Calculations on Yb (ytterbium) [Fm-3m, No. 225] with optB86b-vdW yield a volume of 33.1 A^3/atom. When Yb (P63/mmc) is measured, the volume is 41.63 Å³/atom (diffraction).
With revTPSS, we obtain for rutile chromium dioxide [P42/mnm, No. 136] a total magnetic moment per atom of 0.67 μB/atom. In experiments on CrO2 (P42/mnm), the saturation moment per atom is 0.67 μB (approximate).
Calculations on inverse spinel magnesium ferrite [Imma, No. 74] with HSEsol yield a rigidity modulus μ of the isotropic aggregate of 87.6 GPa, an effective isotropic Young modulus Y of 229 GPa and an effective isotropic Poisson ratio of 0.305. Experiment gives MgFe2O4 (alloy, Fd-3m) a shear modulus of 80.1 GPa (ultrasonics at 300 MPa).
Calculations on GaV4S8 [F-43m] with RPBE yield an incompressibility of 65 GPa. In experiments on GaV4S8 (F-43m), the bulk modulus is 116.3 GPa (single crystal, 295 K, single-crystal synchrotron X-ray diffraction in a diamond anvil cell).
Calculations on Hf3Ge2 [P4/mbm, No. 127] with r²SCAN+D4 yield an a-axis length of 7.105 Å and a cell length c of 3.696 Å. Measurements on it find a = 7.06, c = 3.72 Å (U3Si2 type).
With vdW-DF2, we obtain for karrooite (magnesium dititanate) an elastic tensor component C33 of 228 GPa, an elastic tensor component C44 of 67.8 GPa and an elastic tensor component C66 of 53.0 GPa.
With LDA, we obtain for Li2B4O7 (lithium tetraborate) [I41cd, No. 110] an incompressibility of 41 GPa.
With PBEsol, we obtain for SrO2 (strontium peroxide) [I4/mmm, No. 139] an a-axis length of 3.516 Å and a cell length c of 6.616 Å. Measurements on SrO2 (I4/mmm) find a = 5.03 Å (CaC2 type, larger face-centred tetragonal cell).
Calculations on CdCeCsSe3 [Cmcm, No. 63] with HSE06+D3 yield a volume of 31.4 A^3/atom. In the lab, CdCeCsSe3 (Cmcm) shows a volume of 32.91 Å³/atom (153 K, diffraction).
With r²SCANh, we obtain for Rb2In2(Te4O10)(TeO3)2 [P-1] a volume of 17.7 A^3/atom. When it is measured, the volume is 17.27 Å³/atom (298 K, diffraction).
With HSEsol, we obtain for CaMn2O4 [Pbcm] (remark: in its own antiferromagnetic order) a total magnetic moment per atom of 0.00 μB/atom.
With HSE06, we obtain for jadarite LiNaHSiB3O8 a rigidity modulus μ of the isotropic aggregate of 37.5 GPa, an effective isotropic Young modulus Y of 91.8 GPa, an effective isotropic Poisson ratio of 0.225, an elastic tensor component C11 of 124 GPa, an elastic tensor component C12 of 25.7 GPa and an elastic tensor component C13 of 9.6 GPa.
With r²SCAN+rVV10, we obtain for CsLiSO4 (cesium lithium sulfate) [Pnma, No. 62] an E_coh of 4.52 eV atom⁻¹.
With r²SCAN+rVV10, we obtain for rhombohedral potassium iodate [R3m, No. 160] a volume of 17.2 A^3/atom. In the lab, KIO3 (P1) shows a volume of 17.78 Å³/atom (diffraction).
Calculations on Cr5Si3 [I4/mcm, No. 140] with r²SCAN+D4 yield a ΔE_f of -0.22 eV atom⁻¹. Experiment gives Cr5Si3 (I4/mcm) a formation enthalpy of -50.5 kcal/mol (298 K).
Calculations on Na2Ti3O7 (sodium trititanate) [P21/m, No. 11] with revPBE (remark: the highest polar mode's) yield a TO(Γ) frequency of 856 cm-1.
Calculations on GaZr2 [I4/mcm, No. 140] with HSE06+D3 yield a ΔE_f of -0.56 eV atom⁻¹. In experiments on it, the formation enthalpy is -160.2 kJ/mol (powder, high-temperature direct synthesis calorimetry).
With revPBE+D3, we obtain for Ru2USi2 [I4/mmm, No. 139] (remark: the same as without the splitting, since it is a metal in revPBE+D3) an ω_max(Γ) with LO-TO splitting of 490 cm-1.
Calculations on chalcopyrite copper aluminum ditelluride with vdW-DF-cx yield an a-axis length of 6.029 Å and a cell length c of 11.978 Å. Experiment gives CuAlTe2 (I-42d) a = 5.976, c = 11.8 Å (chalcopyrite, 298 K).
With rev-vdW-DF2, we obtain for La3S4 [I-43d, No. 220] a total magnetic moment per atom of 0.00 μB/atom.
With optB86b-vdW, we obtain for LaNiC2 (lanthanum nickel carbide) [Amm2, No. 38] a volume of 13.8 A^3/atom.
Calculations on Rb3Sb2Br9 [P-3m1] with HSE06 yield an a-axis length of 7.979 Å and a cell length c of 9.757 Å. In the lab, it shows a = 7.939, c = 9.718 Å (diffraction).
Calculations on β-germanium nitride [P63/m, No. 176] with PBEsol yield a ΔE_f of -0.17 eV atom⁻¹. In experiments on Ge3N4 (phase not stated), the formation enthalpy is -65.3 kJ/mol (298 K).
With r²SCAN0, we obtain for rock-salt RbBr [Fm-3m] a TO(Γ) frequency of 88.5 cm-1. Experiment gives it a zone-centre TO phonon of 88 cm⁻¹ (infrared reflectivity oscillator fit).